HSEsol gives a nanosheet of ordered Sn0.5Ge0.5S0.25Se0.75 a calculated minimum direct band gap of 1.558 eV.
PET-MAD-S 1.6 (machine-learned potential) gives ordered PbZr0.5Ti0.5O3 in P4mm (-1% uniaxial strain parallel to [110]) a strain energy of 0.703 meV atom⁻¹ and a σ (uniaxial, tension positive) of -1.659 GPa.
PET-OMat-S (machine-learned potential) predicts that Sr6N2PSb in P4/mmm has a mean atomic volume of 27 Å³ per atom.
PBEsol+D3(BJ) predicts that w-BN in P63mc (-3% uniaxial strain along [0001]) (remark: without LO-TO splitting) has a highest phonon wavenumber at q = 0 (without LO–TO splitting) of 1156 1/cm. Experimentally, unstrained BN (hexagonal, P63/mmc) has a highest zone-centre phonon of 1370 cm⁻¹ (Lorentz oscillator parameters from literature infrared data).